Pb2S6SnTi (space group #38) was studied in HSEsol, where its calculated band-gap energy equals 1.85 eV.
PbCdSe2 (space group R3m) (at 1 GPa) was studied in GLLB-SC, where its calculated band-gap energy equals 1.99 eV.
Within r2SCAN+D3(BJ), BaSrBi2Sb2 (space group Cm) is found to have a calculated band-gap energy of 0.00 eV.
Within SevenNet-l3i5 (machine-learned potential), BeAu4O6 (space group R-3m) is found to have an enthalpy of formation of -0.30 eV atom⁻¹.
As3Cr2Hg4I3 (space group #6) ((100) biaxial strain, ε∥ = +1.5%, ε⊥ = 0) was studied in PET-OMat-S (machine-learned potential), where its energy relative to the unstrained structure equals 2.062 meV atom⁻¹ and its average of the two in-plane principal stresses (tension taken as positive) equals 0.632 GPa.
Within PBE, HZO (space group #12) is found to have a d_min(Zr–any atom) of 2.207 angstrom.
Within PET-OMat-S (machine-learned potential), C3Hf2V (space group #11) is found to have a volume per atom of 11.3 Å³/atom.
Within LDA, CuNaSe (space group #129) is found to have a bulk elastic modulus of 52 GPa.
Ag4Au3In5 (space group #8) (under biaxial strain of -2.25% in the (010) plane) was studied in r2SCAN+rVV10, where its DOS within ~0.4 eV of EF equals 0.277 states/eV per atom.
Within Stillinger-Weber (force field), Cd3HgSTe3 (space group #46) is found to have a bulk elastic modulus of 47 GPa.
C5Si4Sn (space group #82) (at a pressure of 6 GPa) was studied in GFN1-xTB (tight binding), where its volume per atom equals 11.3 Å³/atom.
Ca2Ni21B6 (space group Fm-3m) was studied in PBE, where its enthalpy of formation equals -0.24 eV atom⁻¹.
Experimentally, Co3Ta (R-3m) at ambient pressure has a volume of 12.21 Å³/atom (diffraction). Within EAM (force field), Co3Ta (space group #166) (at a pressure of 15 GPa) is found to have a volume per atom of 11.5 Å³/atom.
Within MACE-MPA-0 (machine-learned potential), As2Ga2InSb (space group #156) (under biaxial strain of +3% in the (0001) plane) is found to have a volume per atom of 29.1 Å³/atom.
LuO7Si2Y (space group #15) was studied in PBEsol, where its hole conductivity effective mass (directional harmonic mean) equals 2.586 m_0 and its relative energy vs. C2 ordering equals 1.654 meV atom⁻¹.
Sn2HgSeTe2 (space group P-3m1) (-1.5% biaxial strain in the (0001) plane) was studied in PBE, where its strain along the (0001) plane normal equals 2.108 %.
Al3Ni2Pt (space group #42) (+2.4% strain along the [100] axis, no transverse cell relaxation) was studied in optB88-vdW, where its DOS within ~0.2 eV of EF equals 0.395 states/eV per atom.
Within PBE, BiCuInZr (space group #129) is found to have a calculated band-gap energy of 0.00 eV.
Fe2NaS4 (space group #10) was studied in PBEsol, where its DOS within ~0.2 eV of EF equals 0.782 states/eV per atom, its spin polarisation near the Fermi level equals -97.31 % and its largest on-site spin moment equals 1.437 μ_B.
Nb2Se5 (space group #139) (at a pressure of 7.5 GPa) was studied in PBEsol, where its ρ_calc equals 5.708 g cm⁻³, its avg. NN distance rNN equals 2.463 angstrom and its ⟨d⟩ from the Se site to its 2 NNs equals 2.468 angstrom.
As measured, ZnS (zinc blende, F-43m) has a formation enthalpy of -203 kJ/mol (298 K). Within revPBE, wurtzite ZnS (space group P63mc) is found to have an enthalpy of formation of -0.73 eV atom⁻¹.
N2OTi2 (space group #139) was studied in HSE06, where its calculated min. direct gap equals 2.064 eV.
Within AM05, Mn3Sn2Ti3 (space group #187) is found to have a total magnetic moment per atom of 0.51 μB per atom.
Hg2SSe (space group #156) was studied in PBE, where its frequency of the lowest Γ-point optical mode (negative values denote imaginary frequencies) equals 21.56 1/cm.
Hf2TaC3 (space group P-3m1) was studied in PBEsol, where its calculated band-gap energy equals 0.00 eV.
Within LAK, Al2C4Mo3Nb3 (space group #164) ([11-20] axis strained uniaxially by -0.5%) is found to have a calculated band-gap energy of 0.00 eV.
Bi2Sb (space group #12) ([001] axis strained uniaxially by -1%) was studied in MACE-MPA-0 (machine-learned potential), where its volume per atom equals 35.5 Å³/atom.
Within PBEsol, a two-dimensional structure of HfSSe is found to have a frequency of the lowest Γ-point optical mode (negative values denote imaginary frequencies) of -25.97 1/cm.
Within HSE06, a two-dimensional structure of titanium disulfide is found to have a calculated band-gap energy of 0.78 eV.
Within PBEsol, Co2NiS2Sn2 (space group #12) is found to have a distance from sulfur to the closest atom in its first coordination shell of 2.143 angstrom and a maximum distance from S to its first-shell neighbors of 2.152 angstrom.
AlIn2Lu (space group #123) (at the lattice parameters of LuIn2Ga) was studied in PBEsol, where its elastic stiffness constant C44 equals 36.22 GPa, its Poisson's ratio (Hill) equals 0.276, its longitudinal sound velocity vl (polycrystalline) equals 3.763 km s⁻¹, its S-wave velocity of the polycrystalline material equals 2.094 km s⁻¹ and its elastic Debye temperature θD equals 250.0 K.
Within vdW-DF-C09, Se7TeW2Zr2 (space group #156) (at the lattice parameters of W2Mo2Se7Te) is found to have a DOS within ~0.4 eV of EF of 0.417 states/eV per atom.